IrPd8 in I4/mmm / r2SCAN / site moments (Ir): 1.32 μB
V4SbSe8 in I-4m2 / r2SCAN / site moments (V): 1.83 μB / site moments (Sb): 0.04 μB
Ca8PdZn2 in C2/m / r2SCAN / site moments (Zn): 0.04 μB
K2Np2TiS6 in C2/m / r2SCAN+rVV10 / site moments (Np): 3.44 μB / site moments (Ti): 0.47 μB
BaLa7Mn8O24 in Pm-3m / r2SCAN+U / site moments (Mn): 3.36 μB
Ba8Au2S in C2/m / r2SCAN / site moments (Au): -0.04 μB / site moments (S): 0.03 μB
NbNi4Rh in F-43m / r2SCAN / site moments (Nb): -0.12 μB / site moments (Ni): 0.43 μB / site moments (Rh): 0.46 μB
ScNi4Rh in F-43m / r2SCAN / site moments (Sc): -0.13 μB / site moments (Ni): 0.63 μB / site moments (Rh): 0.61 μB
MnGe2O6 in P42/mnm / r2SCAN+U / site moments (Mn): 2.60 μB
Sr2CrWO6 in P21/c / r2SCAN+U / site moments (Cr): 2.31 μB / site moments (W): -0.40 μB [experimental value: Sr2CrWO6 (Fm-3m): ordered moment = -0.33 μB (powder, for W, XMCD sum rules)]
MnFe14Ir in Cmmm / r2SCAN / site moments (Mn): 3.46 μB / site moments (Ir): 0.71 μB
Li4FeP6O18 in P1 / r2SCAN+U / site moments (Fe): 3.41 μB
Sc2CoSi2 in C2/m / r2SCAN / site moments (Co): 0.65 μB
NiRh6Ir2 in P-1 / r2SCAN / site moments (Ni): 0.86 μB / site moments (Ir): 0.10 μB
Np2PH2Se in P-3m1 / r2SCAN / site moments (Np): 3.03 μB / site moments (P): -0.17 μB / site moments (Se): -0.09 μB
KCu2MnCl6 in C2/c / r2SCAN+U+rVV10 / site moments (Cu): -0.34 μB / site moments (Mn): 4.27 μB